MnSb4O6Cl2 (P212121): theory against experiment

### Volume
| source | value | notes |
|---|---|---|
| expt. | 18.14 Å³/atom | 293 K, diffraction |
| r²SCAN+U | 18.6 Å³/atom | calculated |